Simulation summary

Pd4Pt3Au2 [C2/m] by r2SCAN meta-GGA => average volume per atom 15.7 Å³ per atom
Ba3Ag4Zn4 [Immm] by r2SCAN meta-GGA => average volume per atom 26.5 Å³ per atom
ErCuSi [#194] by r2SCAN meta-GGA => average volume per atom 17.9 Å³ per atom; vs experiment: volume = 17.96 Å³/atom (diffraction)
Nb3SnH2 [#40] by r2SCAN meta-GGA => average volume per atom 13.3 Å³ per atom
Sc2Ti4Ni3N3 [C2/c] by r2SCAN meta-GGA => average volume per atom 12.3 Å³ per atom
SrBSe3 [#14] by r2SCAN+rVV10 => average volume per atom 25.2 Å³ per atom
C16H13NO3 [#2] by r2SCAN+rVV10 => average volume per atom 8.9 Å³ per atom
Ti4OS8Cl6 [#15] by r2SCAN+rVV10 => average volume per atom 23.3 Å³ per atom
ordered Mg0.75Zn0.25Pt3 [#123] by r2SCAN meta-GGA => average volume per atom 15.1 Å³ per atom
Ba6Au2I3Br [C2/m] by r2SCAN+rVV10 => average volume per atom 41.0 Å³ per atom
Ta4Ga2C [#55] by r2SCAN meta-GGA => average volume per atom 15.7 Å³ per atom
HgRhPuO6 [#163] by r2SCAN meta-GGA => average volume per atom 13.3 Å³ per atom